DFT results

According to r2SCAN+U, RbNiFeF6 (Imma) has a net magnetic moment of 0.33 μB per atom.
At the r²SCAN level, Li<sub>2</sub>SnS<sub>3</sub> (C2/c) shows a formation energy of -1.04 eV per atom.
At the LDA level, C15 CaNi<sub>2</sub> (compare: unasked) shows a volume in LDA of 14.06 Å³ per atom, a formation energy in LDA of -0.238 eV per atom and a largest moment on an atom in LDA of 0.00 μB.
At the PBEsol level, LuPt<sub>2</sub>B (P6<sub>2</sub>22) shows a density of 15.44 g/cm³ and a states at Fermi level of 0.20 per eV per atom.
According to RPBE against the same mixture, TaSCl3 (P-1) (compare: mixture) has an energy in RPBE above the mixture of its competing phases of -5 meV per atom.
According to r2SCAN+rVV10, Ba<sub>2</sub>GeP<sub>2</sub> (P2<sub>1</sub>/c) has a density of 4.62 g/cm³, an energy above competing phases of -33 meV/atom and a cohesive energy of 4.19 eV/atom.
At the r²SCAN level, NiInGaS<sub>4</sub> (P3m1) shows a density of 4.10 g/cm³, an energy above competing phases of 35 meV/atom and a cohesive energy of 3.78 eV/atom.
At the r²SCAN level, CsNaCu<sub>6</sub>S<sub>4</sub> (Cmcm) shows a density of 5.12 g/cm³.
At the HSE06 with spin-orbit coupling level, KLiBi2Te4 (R-3m) shows a calculated band gap of 0.63 eV.
At the the free ion's multiplets level, YbY<sub>2</sub>O<sub>4</sub>Cl (P4/mmm) shows a free f ion's effective moment at 300 K of 4.5 μB.
According to r²SCAN, FeRhAs (Pnma) has a largest atomic moment of 2.82 μB and a size of the spin polarisation at Fermi level of 0.0 %.
According to r²SCAN, KLaMg<sub>7</sub>As<sub>6</sub> (R3) has a density of 3.70 g/cm³, an energy above competing phases of 19 meV/atom and a cohesive energy of 3.19 eV/atom.
At the r2SCAN+rVV10 level, HgTa<sub>2</sub>Se<sub>4</sub> (Imm2) shows a largest atomic moment of 0.39 μB, a magnetisation of 0.00 T and a lead of parallel spins over the best other order of -31 meV per magnetic atom.
At the r²SCAN level, BaMnFeAs2 (Cccm) shows a volume of 22.6 Å³ per atom.
According to r2SCAN+rVV10, TlPaS3 (No. 62) has a net magnetic moment of 0.00 μB per atom.
At the r2SCAN+D4 level, (SeO2)(Cl2)2 (Fdd2) shows a calculated band gap of 2.15 eV.
According to r²SCAN, Au3Sb (Pm-3m) has a formation energy of 0.12 eV per atom.
According to r²SCAN, W<sub>2</sub>Ni<sub>3</sub>Si (P6<sub>3</sub>/mmc) has a density of 13.17 g/cm³, an energy above competing phases of -12 meV/atom, a cohesive energy of 6.06 eV/atom and a states at Fermi level of 0.66 per eV per atom.
According to r2SCAN+rVV10, Cs<sub>2</sub>Si<sub>2</sub>S<sub>5</sub> (R3) has a volume of 31.6 Å³ per atom.
At the r²SCAN level, Cs<sub>2</sub>SrSn<sub>4</sub> (P2<sub>1</sub>/m) shows a net magnetic moment of 0.00 μB per atom.
At the HSEsol level, K3SbSe4 (R3c) shows a net magnetic moment of 0.00 μB per atom.
According to PBE, hexagonal Sm<sub>2</sub>O<sub>3</sub> (P-3m1) (remark: 4f levels left out) has a calculated least direct gap of 4.35 eV. As measured, Sm2O3 (cubic, Ia-3) has a band gap of 5.0 eV.
At the a Pourbaix diagram (r2SCAN+rVV10, with tabulated energies of ions and oxides) level, Tl2NiMn2O6 (R-3) shows a largest share of its atoms other than O and H that dissolve or leave as gas at pH 14 from 0.6 to 1.5 V of 80 %, a volume of the solids with oxygen that it turns into where it is least stable at pH 14 from 0.6 to 1.5 V, over its own of 0.4 and a largest driving force to decompose in water at pH 14 from 0.6 to 1.5 V of 0.40 eV per atom.
According to r2SCAN+U, LiCaVO<sub>4</sub> (I2<sub>1</sub>2<sub>1</sub>2<sub>1</sub>) has a density of 3.17 g/cm³ and an energy above competing phases of 24 meV/atom.